{"formula": "Na3BrI2", "sg": "P-3m1, No. 164", "xc": "GGA-PBE", "unit-cell parameter a [Å]": 4.495, "unit-cell parameter c [Å]": 11.01, "volumetric mass density [g cm⁻³]": 3.471, "mean nearest-neighbour distance [Å]": 3.155, "minimum distance from I to its nearest neighbors [Å]": 3.228, "maximum distance from I to its first-shell neighbors [Å]": 3.229}
{"formula": "Ni3SO6", "sg": "R3, No. 146", "xc": "GGA-PBEsol", "reciprocal of the direction-averaged inverse hole effective mass [m_e]": 2.347, "highest spin magnetic moment among all atomic sites [μ_B]": 1.394}
{"formula": "Si5Ge3", "sg": "P-43m, No. 215", "xc": "PET-OMAD-S (machine-learned potential)", "volume per atom [A^3/atom]": 20.9}
{"formula": "KCdSb", "sg": "P4/nmm, No. 129", "case": "(001) biaxial strain, ε = +3%", "xc": "GGA-PBEsol", "remark": "without LO-TO splitting", "highest phonon wavenumber at q = 0 (without LO–TO splitting) [cm-1]": 138}
{"formula": "GeTi2O6", "sg": "C2, No. 5", "xc": "GGA-PBE", "mean distance d_avg of the 4 nearest atoms from the Ti site [Å]": 1.821}
{"formula": "TlBr", "sg": "F-43m, No. 216", "xc": "GGA-PBE", "theoretical lowest direct bandgap [eV]": 3.072, "measured": "TlBr (Pm-3m): smallest direct gap 3.05 eV (optical)"}
{"formula": "PdAl", "sg": "R-3m, No. 166", "xc": "r²SCAN", "formation enthalpy [eV atom⁻¹]": -0.73, "measured": "PdAl (phase not stated): formation enthalpy -180 kJ/mol"}
{"formula": "MgFeSiO4", "sg": "Pnma", "xc": "r²SCAN", "net magnetic moment μ [μB per atom]": 0.00}
{"formula": "MnS", "sg": "Cmc2_1, No. 36", "case": "uniaxial [100] strain of +1.5%", "xc": "LDA", "highest spin magnetic moment among all atomic sites [μ_B]": 3.721, "measured": "unstrained MnS (α, Fm-3m): ordered moment 5 μB (for Mn, 4.2 K)"}
{"formula": "TiTa3Co8", "sg": "P-4m2", "xc": "MACE-MPA-0 (machine-learned potential)", "lowest zone-centre optic mode frequency (negative when imaginary) [cm-1]": 53.12}
{"formula": "Mg2GeSiO6", "sg": "R3, No. 146", "case": "(0001) biaxial strain, ε = -2.4%", "xc": "GGA-PBEsol", "electron band mass [m_e]": 0.42}
{"formula": "TaSi5C4Ge2", "sg": "P3m1, No. 156", "xc": "r²SCAN", "average DOS within approximately ±0.4 eV of the Fermi level [states/eV per atom]": 0.266}
{"formula": "InBNSb", "sg": "R3m, No. 160", "case": "[11-20] axis strained by +1.5%, remaining dimensions unchanged", "xc": "GGA-PBEsol", "average DOS within approximately ±0.2 eV of the Fermi level [states/eV per atom]": 0.128, "strain energy per atom [meV/atom]": 2.075, "longitudinal stress in uniaxial tension (+) or compression (−) [GPa]": 2.578}
{"formula": "Cs2TlMnF6", "sg": "R-3m, No. 166", "xc": "PBE+U", "theoretical lowest unoccupied minus highest occupied band energy on the Brillouin-zone sampling grid (can exceed the band gap, 0 if smaller than 0.1 eV) [eV]": 0.00}
{"formula": "CsYCdSe3", "sg": "Cmcm", "case": "-1% biaxial strain in the (010) plane", "xc": "AM05", "volume per atom [A^3/atom]": 31.3, "measured": "unstrained CsYCdSe3 (Cmcm): volume 30.91 Å³/atom (153 K, diffraction)"}
{"formula": "MgZnO2", "sg": "P3m1, No. 156", "case": "P3m1-ordered, unlike-pair fraction 33%", "xc": "GGA-PBEsol", "formation enthalpy [eV atom⁻¹]": -2.08}
{"formula": "LaYCr2O6", "sg": "R3", "xc": "RPBE", "highest spin magnetic moment among all atomic sites [μ_B]": 2.649}
{"formula": "Zr2CN", "sg": "Imma", "xc": "WC", "remark": "doubtful: it includes the strain energy of another functional's geometry", "total energy with respect to the R-3m-ordered phase [meV/atom]": -1.414}
{"formula": "La4O3S3", "sg": "P2/m, No. 10", "case": "under 4.5 GPa", "xc": "GGA-PBEsol", "electron band mass [m_e]": 0.82}
{"formula": "SnGa2O4", "sg": "Ama2, No. 40", "case": "[001]–[100] shear strain: +2.25%", "xc": "HSE06@PBE", "theoretical Eg [eV]": 4.06}
{"formula": "2H-WSe2", "xc": "PBE0", "theoretical Eg [eV]": 2.16, "measured": "band gap 1.2 eV (n-type)"}
{"formula": "YSc4N5", "sg": "C2/m, No. 12", "case": "(001) biaxial strain, ε = +1%", "xc": "r²SCAN", "strain energy per atom [meV/atom]": 2.905, "avg. in-plane stress (+ = tension) [GPa]": 4.189}
{"formula": "Sc2PbSe4", "sg": "Pnma", "xc": "GGA-PBE", "reciprocal of the direction-averaged inverse hole effective mass [m_e]": 0.503}
{"formula": "MgB", "sg": "P6_3/mmc, No. 194", "xc": "r²SCAN", "formation enthalpy [eV atom⁻¹]": 0.24}